DFT results

Compound	Space group	Case	Functional	Remark	Result	experiment
VSnS4	#65	pressure: 2 GPa	AM05	-	density of states within about 0.2 eV of the Fermi level 0.438 states/eV per atom; spin polarisation near the Fermi level 58.65 %; largest spin moment on one atom 1.145 μB	-
Y2Pb2O7	#227	-	MACE-MPA-0 (machine-learned potential)	-	formation energy -2.0 eV per atom	-
wurtzite ZnS	P63mc	started as wurtzite	B3LYP	-	computed band gap 3.8 eV	band gap 3.91 eV (2H, 2 K, gap at Gamma)
diphosphorus trioxide (P2O3)	#227	-	CHGNet 0.3.0+D3(BJ) (machine-learned potential)	-	volume 18 Å³ per atom	P2O3 (P21/m): volume 16.60 Å³/atom (diffraction)
GeSnO2	P4mm	-	HSE06@PBE	-	computed band gap 1.1 eV	-
YAlN2	C2/m	-	PET-OMAD-S (machine-learned potential)	-	shear modulus (Hill average) 57.41 GPa; Young's modulus (Hill average) 150.1 GPa; Poisson's ratio (Hill average) 0.307; longitudinal speed of sound in a polycrystal 6.891 km/s; transverse speed of sound in a polycrystal 3.635 km/s; elastic Debye temperature 505.1 K	-
ordered In0.5Ga0.5P	#160	using the InGaAs2 cell parameters	CHGNet 0.3.0 (machine-learned potential)	without LO-TO splitting	highest zone-center phonon frequency 203 cm⁻¹	unstrained In0.5Ga0.5P (alloy, F-43m): highest zone-centre phonon 372 cm⁻¹ (infrared transmission)
indium(II) telluride (InTe)	#160	-	PBE+D3(BJ)	-	computed smallest direct gap 0.250 eV	InTe (I4/mcm): band gap 0.22 eV (polycrystal, optical absorption)
TaMoS4	Pm	-	rev-vdW-DF2	-	volume 18 Å³ per atom	-
Ir3Pt	#221	-	DFT (PBE)	-	density of states within about 0.2 eV of the Fermi level 1.333 states/eV per atom; shear modulus (Hill average) 157.1 GPa; Young's modulus (Hill average) 403.9 GPa; elastic constant C11 468.0 GPa; elastic constant C12 236.4 GPa; elastic constant C44 192.7 GPa	-
TiNbAl6	P4/mmm	-	PET-MAD-S 1.6 (machine-learned potential)	-	volume 16 Å³ per atom	-
InAlO3	#221	pressure: 6 GPa	r2SCAN meta-GGA	-	density of states within about 0.2 eV of the Fermi level 0.148 states/eV per atom	-
InB3N4	P-6m2	-	PET-OMat-S (machine-learned potential)	-	formation energy 0.6 eV per atom	-
HfGeSi2O8	#71	-	RPBE	-	hole mass (harmonic mean over directions) 1.630 m_e	-
wurtzite aluminium antimonide	#186	-	DFT (PBEsol)	-	density 4.211 g/cm³; mean distance to the nearest neighbour 2.668 Å; lattice constant a 4.349 Å; lattice constant c 7.162 Å; mean distance from the Sb site to its 4 nearest neighbours 2.671 Å	AlSb (cubic, F-43m): density 4.26 g/cm³ (298 K)
La5LuO9	#156	-	DFT (PBE)	-	computed band gap 3.7 eV	-
V2CrO3F6	Cc	-	PBE+U	-	lattice constant a 9.131 Å; lattice constant b 5.251 Å; lattice constant c 13.27 Å; β of the conventional cell 91.20 °	-
TaNbO5	#11	-	HSE06@PBE	-	computed band gap 4.0 eV	-
Pt2Al3	#164	-	MACE-MPA-0 (machine-learned potential)	-	volume 16 Å³ per atom	-
ferroelectric orthorhombic zirconium oxide	-	biaxially strained by +2% in the (100) plane	DFT (PBEsol)	-	longest distance from O to its first shell of neighbours 2.283 Å; strain normal to the (100) plane -1.393 %	-
RbGeVO4	#33	-	PBE+U	-	formation energy -2.2 eV per atom	-
In4GaP3As2	R3m	-	PET-MAD-S 1.6 (machine-learned potential)	-	lowest optical phonon at the zone centre (negative if imaginary) 34.39 cm⁻¹	-
WSTe	P-6m2	+2% uniaxial strain along [1-100]	PBE+D3(BJ)	-	mean transverse strain -0.398 %	-
InGaScAlS6	#146	-	DFT (PBEsol)	-	density 3.841 g/cm³; mean distance to the nearest neighbour 2.430 Å; lattice constant a 6.272 Å; lattice constant c 17.09 Å; mean distance from the S site to its 4 nearest neighbours 2.518 Å	-